| Formula | Space group | Theory | Result | lab value |
|---|---|---|---|---|
| orthorhombic MoIrSi | Imma | r2SCAN | ρ 12.43 g/cc; ⟨d$_{NN}$⟩ 2.434 angstrom; unit-cell parameter a 4.580 angstrom; cell length b 5.123 angstrom; lattice parameter c 7.200 angstrom; average of the 11 shortest interatomic distances from the Si site 2.690 angstrom | - |
| triclinic In$_2$IClBr$_4$ | P1 | HSE06+D3 | ρ 4.385 g/cc; ⟨d$_{NN}$⟩ 2.662 angstrom; unit-cell parameter a 6.722 angstrom; cell length b 6.847 angstrom; lattice parameter c 7.024 angstrom; mean separation ⟨d⟩ between chlorine and its 2 closest neighbors 2.566 angstrom | - |
| tetragonal WAl | P4/nmm | r2SCAN | ρ 11.41 g/cc; ⟨d$_{NN}$⟩ 2.692 angstrom; unit-cell parameter a 3.246 angstrom; lattice parameter c 5.826 angstrom; average of the 14 shortest interatomic distances from the Al site 2.903 angstrom | - |
| tetragonal TaRh | P4/mmm | r2SCAN | ρ 15.10 g/cc; ⟨d$_{NN}$⟩ 2.782 angstrom; unit-cell parameter a 2.856 angstrom; lattice parameter c 3.827 angstrom; average of the 12 shortest interatomic distances from the Ta site 2.807 angstrom | - |
| tetragonal LaScMo$_{10}$ | I4/mmm | r2SCAN | ρ 9.300 g/cc; ⟨d$_{NN}$⟩ 2.755 angstrom; unit-cell parameter a 4.497 angstrom; lattice parameter c 20.19 angstrom; mean separation ⟨d⟩ between scandium and its 14 closest neighbors 3.112 angstrom; mean separation ⟨d⟩ between lanthanum and its 14 closest neighbors 3.114 angstrom | - |
| tetragonal ordered K$_{0.5}$Na$_{1.5}$O | P-4m2 | r2SCAN | ρ 2.442 g/cc; ⟨d$_{NN}$⟩ 2.469 angstrom; unit-cell parameter a 4.069 angstrom; lattice parameter c 5.753 angstrom; average of the 8 shortest interatomic distances from the O site 2.493 angstrom | - |
| orthorhombic Mg$_3$Cd$_2$ZnO$_6$ | Amm2 | rVV10 | ρ 4.905 g/cc; ⟨d$_{NN}$⟩ 2.051 angstrom; unit-cell parameter a 4.532 angstrom; cell length b 3.571 angstrom; lattice parameter c 19.21 angstrom; average of the 4 shortest interatomic distances from the Cd site 2.276 angstrom | - |
| orthorhombic NbPdSi | Pnma | PBEsol | ρ 8.498 g/cc; ⟨d$_{NN}$⟩ 2.496 angstrom; unit-cell parameter a 6.404 angstrom; cell length b 3.744 angstrom; lattice parameter c 7.414 angstrom; average of the 15 shortest interatomic distances from the Nb site 2.956 angstrom | a = 6.43, b = 3.767, c = 7.444 Å (Guinier powder X-ray diffraction, on the paper's own axes) |